TiNi$_{5}$Li$_{2}$O$_{8}$(103) surface [Immm]; DFT-r2SCAN; surface energy per unit area: 1.6 J/m^2
InTl$_{3}$Se$_{4}$ [I$\bar{4}$2m], temperature: 300; derived from AMSET without the carriers' screening of phonons (r2SCAN's bands fitted to HSE06's, with spin-orbit coupling), and from the phonons' Boltzmann equation (r2SCAN+rVV10); peak n-type ZT at 600 K with the lattice thermal conductivity scaled from 300 K: 1.24
ThGe [Fm-3m]; DFT-r2SCAN; compression modulus: 91 GPa
LaAsSe [Pnma]; r2SCAN+rVV10; heat of formation: -1.8 eV/atom
Rh$_{2}$LaB$_{2}$ [Fddd], spin-orbit: if heavy; linear response in r2SCAN; electron-phonon coupling constant λ: 0.49
Pb$_{4}$BaO$_{5}$ [P4/n]; DFT-HSE06 (remark: without LO-TO splitting); highest-frequency Γ mode without LO–TO splitting: 485 cm-1
Al$_{2}$MgGe$_{2}$ [P$\bar{3}$m1]; r2SCAN+rVV10; heat of formation: -0.1 eV/atom
Ru3In2Sb5 [I-43m]; r2SCAN+rVV10; magnetic moment: 0.0 μB/atom
Ga$_{12}$HgCs$_{4}$Sb$_{6}$P$_{4}$ [I$\bar{4}$3m], temperature: 300; DFT-r2SCAN; τ$_{4ph}$⁻¹/τ$_{tot}$⁻¹ for heat-carrying modes (r2SCAN-BTE, T = 300 K): 8.7 %
Ta$_{2}$Zr$_{2}$Hf$_{2}$O$_{13}$ [C2/m]; DFT-r2SCAN; modulus of elasticity in shear: 48 GPa; elastic modulus (E): 132 GPa
CdZnSe2 [I-42d], temperature: 300, grain: 50; Boltzmann equation in PET-MAD, on a structure that the potential relaxed and DFT didn't; κ$_{l}$,avg (grain size 50 nm, 300 K, MLIP-BTE): 2.19 W/m-K
FeMg$_{4}$O$_{5}$ [P2$_{1}$/m]; r2SCAN+U; modulus of elasticity in shear: 59 GPa; elastic modulus (E): 154 GPa
SnFeCuLiS$_{4}$ [I$\bar{4}$]; DFT-r2SCAN; calculated direct band gap: 0.66 eV
Cs2HgSnTe4 [P4/nbm]; r2SCAN+rVV10; density ρ: 5.87 g/cm3; formation energy ΔE$_{cp}$ relative to the most competing phases: -19 meV atom⁻¹; cohesive energy per atom: 2.70 eV/atom
CsPt2SnGe [I4mm], (001) surface; DFT-PBEsol; surface energy per unit area: 0.3 J/m^2
Co$_{4}$YLu [F$\bar{4}$3m]; DFT-r2SCAN; magnetic moment: 0.7 μB/atom
ZrTeO$_{4}$(110) surface [C2/c]; DFT-r2SCAN; surface energy per unit area: 0.1 J/m^2
InSc$_{3}$O$_{6}$(111) surface [Ia$\bar{3}$]; DFT-r2SCAN; ionization energy: 6.5 eV
L12 scandium trialuminide(221) surface; DFT-r2SCAN; work function Φ: 4.0 eV
Al$_{3}$Ba$_{3}$N$_{5}$ [P2$_{1}$3]; DFT-r2SCAN; magnetic moment: 0.0 μB/atom
zirconium [Fm$\bar{3}$m], nonmagnetic calculation; DFT-r2SCAN; heat of formation: 0.1 eV/atom
SrB2O4 [C2]; DFT-r2SCAN; volume: 12 Å³/atom [experimental value: SrB2O4 (Pbcn): volume = 12.26 Å³/atom (293 K, diffraction)]
MgAg$_{2}$SiTe$_{4}$ [Pmn2$_{1}$]; DFT-r2SCAN; κ$_{L}$ along the highest-κ direction at 300 K (r2SCAN, BTE): 0.99 W/m-K
RuFeP$_{8}$ [C2]; DFT-HSE06; calculated band gap: 1.8 eV